Computed values

| Crystal | Symmetry | Method | Volume [Å³ per atom] | lab value |
|---|---|---|---|---|
| Sr2SnS4 | Pnma | r2SCAN+rVV10 | 30.1 | Sr2SnS4 (Ama2): volume 26.61 Å³/atom (diffraction) |
| CsCuAlF₆ | Pnma | r2SCAN+U | 14.1 | - |